First-principles data

Experimentally, Mg0.5Zn0.5O (alloy, P63mc) has a band gap of 4.5 eV (film). When ordered Mg0.5Zn0.5O in R-3m, No. 166 (ε_[1-100] = -1.6%, uniaxial) is calculated with mBJ, the computed VBM–CBM gap is 4.54 eV.

We ran DFT (r2SCAN) on CdKSb in P4/nmm, No. 129 (-3% equibiaxial strain in (001), other strain components zero) and found that its computed VBM–CBM gap is 0.26 eV.

We ran vdW-DF-cx on BiSb3SeTe5 in Imm2 and found that its computed VBM–CBM gap is 0.00 eV.

We ran DFT (PBE) on KVAs in P4/nmm and found that its computed VBM–CBM gap is 0.00 eV.